Task: estimate the DFT (r2SCAN) result for orthorhombic YS2VO8 (Aem2).
Answer: total magnetic moment per atom 0.00 μB per atom

Task: estimate the PBE+D3 result for orthorhombic ordered In0.75Al0.25P (Pmm2).
Answer: calculated Eg 0.94 eV
Experiment gives In0.75Al0.25P (alloy, P63mc) a band gap of 2.05 eV (nanostructure, 300 K, cathodoluminescence).

Q: What does DFT (PBE) give for cubic Y3TlZnP4 (P-43m) ((001) plane strained biaxially by +0.8%)?
A: The low-frequency dielectric constant is 12.3.

Task: estimate the DFT (LDA) result for orthorhombic Sn3SO6 (Cmcm) (keeping the Pb3SO6 lattice).
Answer: electron effective mass 0.86 mₑ